Calculated properties

formula, space group, case, expt., method, BSE refractive index at 589 nm
NbBiBa2O6, No. 12, uniaxially strained by +0.8% along [001], -, G0W0+BSE, 2.588
LiBSiS4, No. 82, -, -, HSE06+BSE, 2.524
BeZnSe2, P3m1, -3% uniaxial strain along [0001], -, HSE06+BSE, 2.694
AlSiCN, P3m1, +2.4% biaxial strain in the (0001) plane, -, HSE06+BSE, 2.531
chalcopyrite ZnSiN2, -, -, "ZnSiN2 (Pna21): refractive index 2.18 (film, at 676.4 nm, in the basal plane, TM guided mode, assumed to be n_y)", G0W0+BSE, 2.263
InCaSI, No. 160, -, -, G0W0+BSE, 2.615
AlN, F-43m, +2% biaxial strain in the (001) plane, "unstrained AlN (phase not stated): refractive index 2.2 (single crystal, approximate, nearly constant over 400-600 nm)", G0W0+BSE, 2.277
CN, No. 58, "(010) biaxial strain, ε = +1%", "CN (Pbca): refractive index 1.462 (film, at 670 nm, 100 K, two-laser interferometry)", HSE06+BSE, 2.298